Calculated properties

We ran derived from G0W0 from r2SCAN on Nb3TeI7 (P3m1) (gap: G0W0, wavelength: 1064, thickness: 500) and found that its calculated E_g (G0W0) is 1.08 eV.
When Li3LaSbP (P2/m) is calculated with derived from G0W0 from r2SCAN, the calculated E_g (G0W0) is 0.56 eV.
When GeTe (Pnma) is calculated with derived from G0W0 from r2SCAN, the calculated E_g (G0W0) is 0.67 eV. When GeTe (amorphous) is measured, the optical gap is 0.7 eV (298 K, Tauc gap).
When KReP2 (potassium rhenium phosphide) (P6_3/mmc) is calculated with derived from G0W0 from r2SCAN, the calculated E_g (G0W0) is 1.05 eV.
When ZrTiO4 (zirconium titanium oxide) (I-4m2) is calculated with derived from G0W0 from r2SCAN, the calculated E_g (G0W0) is 3.90 eV. When ZrTiO4 (alloy, Pbcn) is measured, the band gap is 3.65 eV (diffuse reflectance at room temperature).
When La2TiO4S (Imm2) is calculated with derived from G0W0 from r2SCAN, the calculated E_g (G0W0) is 4.67 eV.
When NaLi2LaAs2 (sodium lithium lanthanum arsenide) (P-3m1) is calculated with derived from G0W0 from r2SCAN, the calculated E_g (G0W0) is 1.11 eV.
We ran derived from G0W0 from r2SCAN on AlOI (Pca2_1) (gap: G0W0, wavelength: 230, thickness: 500) and found that its calculated E_g (G0W0) is 4.25 eV.
When ThTe3 (thorium telluride) (P2_1/m) is calculated with derived from G0W0 from r2SCAN, the calculated E_g (G0W0) is 1.28 eV.